Computed values

With LDA, we obtain for a nanosheet of BiSbTe₃ (bilayer, parallel stacking, Te over Te) an electron affinity of 4.6 eV. With PBE, we obtain for Na2MgGeO4 (space group C2/m) (remark: doubtful) a hole mass (harmonic mean over directions) of 1.122 m_e. Calculations on a nanosheet of ordered In₀.₅Ga₀.₅Se (bilayer, one layer rotated by 180°, Se at the hollow site) with r2SCAN+rVV10 (remark: doubtful) yield an electron affinity of 4.6 eV. Calculations on a nanosheet of CuAl₂S₄ (copper aluminum sulfide) (2L, θ = 0°, S aligned over a deeper S atom) with PBE+D3 yield a theoretical band gap of 0.0 eV. Calculations on NbSiC2 (space group P63mc) with LDA yield a density of states within about 0.4 eV of the Fermi level of 0.404 states/eV per atom. With PET-OMAD-S (machine-learned potential), we obtain for the Mo-Re compound MoRe₃ (space group P6̄m2) an energy of formation of 0.1 eV per atom. With rev-vdW-DF2, we obtain for PbZnO₂ (lead zinc oxide) (space group P4mm) (remark: doubtful) a hole mass (harmonic mean over directions) of 0.870 m_e. With PBEsol, we obtain for CNNbTa (space group P3m1) ((3+3) SL) a volume of 11 Å³ per atom. With LDA, we obtain for a nanosheet of AsSbSe₂Te (180°-twisted bilayer, Se-on-Se stacking) (remark: doubtful) an ionization potential of 5.4 eV. Calculations on ordered Zn₀.₅Cd₀.₅Te (space group P3m1) ((1+1) SL) with GLLB-SC yield a mean electron mass of 0.08 electron masses. With PBEsol, we obtain for Zn2AlInP2S2 (space group R3m) (1 + 1 superlattice) a volume of 21 Å³ per atom. With PBE, we obtain for alpha-NiS (space group P63/mmc) a volume of 13 Å³ per atom. Experiment gives it a volume of 13.71 Å³/atom (300 K, diffraction). With LDA, we obtain for a nanosheet of GeS₄Sb₂ (bilayer, parallel stacking, S over S) (remark: doubtful) a work function of 4.9 eV. With PBEsol, we obtain for NiSe (space group R3m) a volume of 15 Å³ per atom. In the lab, NiSe (P63/mmc) shows a volume of 15.55 Å³/atom (diffraction). Calculations on As₂GaIn₂Sb (space group P3m1) with optB88-vdW (remark: doubtful: it includes the strain energy of another functional's geometry) yield an energy of formation of -0.2 eV per atom. With r2SCAN+rVV10, we obtain for a nanosheet of SnS₂ (tin sulfide) (bilayer, parallel stacking, S over S) a theoretical smallest direct gap of 2.058 eV.